DFT results

Experimentally, C14H12N2O4 (P-1) has a volume of 9.71 Å³/atom (173 K, diffraction).
Q: What does PET-OMAD-S+D3(BJ) (machine-learned potential) give for C14H12N2O4 (space group P-1)?
A: The mean atomic volume is 9.0 Å3/atom.

Task: estimate the HSE06 result for BeNaAgSiSe4 (space group I-4) (I-4 site ordering, fraction of unlike pairs = 100%).
Answer: mean atomic volume 23.0 Å3/atom

Task: estimate the TASK result for GeSeTe (space group I212121).
Answer: calculated minimum direct energy gap 1.708 eV

Q: What does HSE06 give for Mo3Ti2Se7Te3 (space group P3m1) (remark: doubtful: it includes the strain energy of another functional's geometry)?
A: The formation energy per atom is -0.64 eV/atom.